{"formula": "ZrTiMoCu", "sg": "F-43m", "xc": "r²SCAN+rVV10", "N(E) within ~0.4 eV of E_F [states/eV per atom]": 0.734}
{"formula": "RhPtGe", "sg": "F-43m", "case": "(110) surface, 8.1 Å film", "xc": "PBEsol", "N(E) within ~0.2 eV of E_F [states/eV per atom]": 0.506}
{"formula": "SmVO4", "sg": "I41/a", "xc": "PBEsol", "N(E) within ~0.4 eV of E_F [states/eV per atom]": 1.063, "spin polarization P close to the Fermi level [%]": 99.98, "highest spin moment of any atom [μ_B]": 4.945}
{"formula": "NaCl-type InTe", "case": "neutral indium-site vacancy, supercell size: 32 atoms, chemical potential limit: In-rich", "xc": "PBEsol", "ΔE_f [eV]": 0.5}
{"formula": "AuGa5Te8", "sg": "P-42m", "case": "neutral interstitial lithium, 28-atom simulation cell, with respect to the elemental phases", "xc": "LDA", "remark": "doubtful: it includes the strain energy of another functional's geometry", "ΔE_f [eV]": -0.9}
{"formula": "Co4Pt2Cu", "sg": "R-3m", "xc": "PET-OMat-S (machine-learned potential)", "bulk modulus [GPa]": 195}
{"formula": "(0 1 0) CdZnO2 surface", "sg": "Cmc2_1", "case": "19.0 Å thick", "xc": "PET-OMat-S (machine-learned potential)", "surface energy γ [J/m2]": 0.9}
{"formula": "BaAuIn2Si", "sg": "I4mm", "case": "neutral silicon-site vacancy, supercell size: 25 atoms", "xc": "SOGGA", "N(E) within ~0.4 eV of E_F [states/eV per atom]": 0.434}
{"formula": "Al7P6As", "sg": "Imm2", "case": "tin-for-aluminum substitution (site 1 of 4), 1 out of 14", "xc": "MS-B86bl", "remark": "doubtful: it includes the strain energy of another functional's geometry", "ΔE_sub [eV]": 2.3}
{"formula": "MnCo2Ge", "sg": "Fm-3m", "case": "Y substituting for Mn, 1 in 8", "xc": "PET-OMat-S (machine-learned potential)", "ΔE_sub [eV]": 0.8}
{"formula": "Sc2MoSi2", "sg": "P4/mbm", "case": "niobium-for-scandium substitution, 1 out of 12", "xc": "r2SCAN", "N(E) within ~0.4 eV of E_F [states/eV per atom]": 0.543}
{"formula": "MnPt2Se6", "sg": "C2/m", "case": "two-dimensional structure, 1 layer thick", "xc": "rVV10", "valence band maximum below the vacuum level [eV]": 5.5}
{"formula": "B2NP", "sg": "R3m", "case": "neutral boron on the phosphorus site (site 2 of 2), 32-atom simulation cell, with respect to the elemental phases", "xc": "optB88-vdW", "remark": "doubtful: it includes the strain energy of another functional's geometry", "ΔE_f [eV]": 0.5}
{"formula": "TiNb2Ge6", "sg": "C222", "case": "tin-for-germanium substitution (next to 5 Ge, 2 Nb and 3 Ti), 1 out of 24", "xc": "r2SCAN", "a-axis lattice constant [Å]": 4.970, "lattice parameter b [Å]": 8.637, "c lattice constant [Å]": 6.803, "doped-site bond distance d_avg, averaged over the 10 nearest neighbours [Å]": 2.854, "change in cell volume per atom [%]": 1.258}
{"formula": "MoCr4Pt", "sg": "F-43m", "case": "neutral interstitial hydrogen, 24-atom simulation cell, with respect to the elemental phases", "xc": "PET-OMAD-S (machine-learned potential)", "ΔE_f [eV]": 0.4}
{"formula": "YMnFeGe2", "sg": "I-4m2", "xc": "PBEsol", "average volume per atom [Å³ per atom]": 16}
{"formula": "MgHfO3", "sg": "R-3", "xc": "PBEsol", "remark": "doubtful: two programs disagree under PBEsol", "average electron effective mass [mₑ]": 0.53}
{"formula": "(0 1 0) orthorhombic MnCoGe surface", "case": "7.4 Å thick", "xc": "r²SCAN+rVV10", "surface energy γ [J/m2]": 2.1}
{"formula": "La2CuSi2", "sg": "C2/m", "xc": "r2SCAN", "min. internuclear distance [Å]": 2.394}
{"formula": "(0 0 1) RbSrCl3 surface", "sg": "Pnma", "case": "11.4 Å thick", "xc": "PBEsol", "surface energy γ [J/m2]": 0.3}
{"formula": "ZrTa2N4", "sg": "Cmcm", "case": "arsenic-for-nitrogen substitution (next to 4 Ta), As doping level: 4.17%", "xc": "r²SCAN+D3(BJ)", "remark": "doubtful: the cells may differ in a second way, such as a distortion that only some of them made, so their differences needn't come from the stated change", "N(E) within ~0.4 eV of E_F [states/eV per atom]": 0.220}
{"formula": "(0 1 0) BaGaSnSb3 surface", "sg": "P2_1/m", "case": "6.7 Å thick", "xc": "PBEsol", "N(E) within ~0.2 eV of E_F [states/eV per atom]": 0.414}
{"formula": "Sn2GeSi2", "sg": "P-1", "case": "lead-for-tin substitution (next to 1 Ge, 2 Si and 1 Sn), 1 out of 12", "xc": "HSE06", "remark": "doubtful: it includes the strain energy of another functional's geometry", "ΔE_sub [eV]": 0.5}
{"formula": "Ni2Cu13", "sg": "P-1", "xc": "HSE06", "N(E) within ~0.4 eV of E_F [states/eV per atom]": 0.270}
{"formula": "Mo2S2TeSe", "sg": "Imm2", "xc": "PET-MAD-S 1.6 (machine-learned potential)", "Voigt–Reuss–Hill shear modulus [GPa]": 15.72, "Young's modulus (Voigt–Reuss–Hill average) [GPa]": 43.27, "max. Γ phonon freq. (computed cell) [cm⁻¹]": 403.9, "Poisson's ratio (Voigt–Reuss–Hill average)": 0.377, "longitudinal sound speed in the polycrystalline material [km/s]": 3.602, "transverse elastic wave velocity in the polycrystal [km/s]": 1.603}
{"formula": "BaCuPS4", "sg": "I-4", "xc": "r2SCAN", "formation energy per atom [eV per atom]": -1.0}
{"formula": "USbTe", "sg": "P4/nmm", "experimental value": "saturation moment per atom 0.64 μB (5 K, spontaneous moment from easy-axis magnetisation)", "xc": "r2SCAN", "total magnetic moment per atom [μ_B/atom]": 0.9}
{"formula": "(0 1 0) ZnTe surface", "sg": "Pmmn", "case": "13.2 Å thick", "xc": "r2SCAN", "mean distance to the closest neighbouring atom [Å]": 2.619, "vertical distance between the film's topmost and bottommost nuclei [Å]": 11.21, "min. internuclear distance [Å]": 2.588}
{"formula": "LaAg2Zn", "sg": "R-3m", "xc": "HISS", "N(E) within ~0.4 eV of E_F [states/eV per atom]": 0.539}
{"formula": "SnSbTe3", "sg": "P-1", "case": "neutral antimony on the tin site, supercell size: 30 atoms", "xc": "HSE06", "N(E) within ~0.4 eV of E_F [states/eV per atom]": 0.342}
{"formula": "Sb2Ge2O7", "sg": "C2/m", "xc": "r2SCAN", "average electron effective mass [mₑ]": 0.44}
{"formula": "PbReF6", "sg": "R-3", "xc": "r2SCAN", "calculated widest DOS gap near the Fermi level E_F [eV]": 2.391, "calculated ε(lowest unoccupied) − ε(highest occupied) [eV]": 2.391}